With r²SCAN, we obtain for CdGaSbTe (R3m) (+1.5% biaxial strain in the (0001) plane) (remark: without LO-TO splitting) a highest-frequency Γ mode without LO–TO splitting of 197 1/cm.

With PET-OMat-S (machine-learned potential), we obtain for AlNaSe4Si (I-4) a B_0 of 22 GPa.

When CsCuO (Cmcm) is measured, the volume is 25.60 Å³/atom (diffraction). With r²SCAN, we obtain for CsCuO (Cmcm) a volume per atom of 26.2 Å³ per atom.

With r²SCAN, we obtain for CGe3Hf3Sn (P3m1) (in the SnPb3CGe3 lattice) a mean nearest-neighbour (NN) spacing of 2.517 Å and a first-shell ⟨d⟩ at the Hf site of 2.614 Å.

With r2SCAN+SOC, we obtain for AgGaV (P4/nmm) a density of electronic states g(E) within roughly 0.2 eV on either side of the Fermi level of 0.454 states/eV per atom.

With HSE, we obtain for MgTiPd2 (Fm-3m) a C44 of 60.89 GPa, a Poisson's ratio (Voigt–Reuss–Hill average) of 0.374, a longitudinal sound velocity v_l (polycrystalline) of 4.965 km/s, a polycrystalline transverse sound velocity of 2.228 km/s and a Debye temperature from elastic constants of 299.2 K.

Calculations on ZrSnPtS6 (Cm) with rVV10 yield a m_e* of 0.97 mₑ.

Calculations on Pt3Pd3Ag3In2Si (Cmm2) with PET-OMat-S (machine-learned potential) (remark: without LO-TO splitting) yield a highest-frequency Γ mode without LO–TO splitting of 301 1/cm.

Calculations on Au2BrCs3 (Immm) (at 4 gigapascals) with r²SCAN yield a volume per atom of 36.8 Å³ per atom.

With HSE, we obtain for AgW5 (Cmmm) a volume per atom of 16.1 Å³ per atom.

Measurements on unstrained Ti (P63/mmc) find a volume of 17.66 Å³/atom (diffraction). Calculations on alpha-Ti (P6_3/mmc) (uniaxial strain ε = -1% along [11-20]) with GFN1-xTB (tight binding) yield a volume per atom of 18.2 Å³ per atom.

With HSE, we obtain for Y2Rh3Ge (R-3m) a theoretical energy band gap of 0.00 eV.

With vdW-DF3-opt1, we obtain for Ru3Ta (P6_3/mmc) a volume per atom of 14.4 Å³ per atom.

With r²SCAN, we obtain for CuNi (R-3m) a total magnetic moment per atom of 0.31 μ_B/atom.

Experiment gives HgNa4P2 (R-3m) a volume of 26.32 Å³/atom (diffraction). Calculations on HgNa4P2 (R-3m) with r²SCAN yield a volume per atom of 26.0 Å³ per atom.

Calculations on AlC2SnTi4 (P-6m2) with DFT-LDA yield a formation energy from the elements of -0.79 eV per atom.

Calculations on Zr2MnCo6Sn3 (Immm) with r²SCAN yield a crystallographic density D_x of 8.932 g/cc, a mean nearest-neighbour (NN) spacing of 2.635 Å, an a of 4.367 Å, a unit-cell parameter b of 6.163 Å, a lattice parameter c of 13.08 Å and an average distance from the Mn site to its 8 nearest neighbors of 2.626 Å.

Calculations on Bi2CeLi3 (P-3m1) ((10-10) plane strained biaxially by +1.5%, remaining dimensions unchanged) with HISS yield a highest spin moment of any atom of 1.008 Bohr magnetons, an E(ε) − E(0) of 3.336 meV per atom and an average in-plane normal stress (+ tensile, − compressive) of 1.454 GPa.

With M06-SX, we obtain for SrMgO2 (P3121) a theoretical energy band gap of 4.99 eV.

With Stillinger-Weber (force field), we obtain for HgS3TeZn3 (R3m) (uniaxial strain ε = -1.6% along [1-100]) an E(ε) − E(0) of 1.425 meV per atom and a uniaxial stress (tension positive) of -1.166 GPa.

Calculations on HfS6Ti2 (R-3) with rVV10 yield a volume per atom of 20.6 Å³ per atom.

With r²SCAN, we obtain for Mg2CdHgSSe3 (Amm2) a directionally averaged hole effective mass (harmonic mean) of 0.381 mₑ, a highest Γ-point phonon frequency of the simulation cell of 325.2 1/cm and an energy of mixing ΔE_mix (reference states: Cd3HgSSe3 and Mg3HgSSe3, both in space group Amm2) of -1.527 meV per atom.

With PET-MAD-S 1.6+D3(BJ) (machine-learned potential), we obtain for BrNaO6Ra2 (Fm-3m) a lowest zone-center optical phonon frequency (negative if imaginary) of 96.97 1/cm.

With r2SCAN+rVV10, we obtain for CdMgSe5Zn3 (Imm2) a theoretical energy band gap of 1.77 eV.